GGA-PBEsol predicts that Al3 Ni5 Zn2 [No. 123] (remark: doubtful: it includes the strain energy of another functional's geometry) has an E_f of -0.50 eV/atom.

PBE0@PBE predicts that byströmite (magnesium antimonate) (+1.5% biaxial strain in the (001) plane) has a calculated E_gap of 3.33 eV. Measurements on unstrained MgSb2O6 (P42/mnm) find an optical gap of 4.05 eV (the middle of three measurements from 3.86 to 4.3 eV, at an unstated temperature).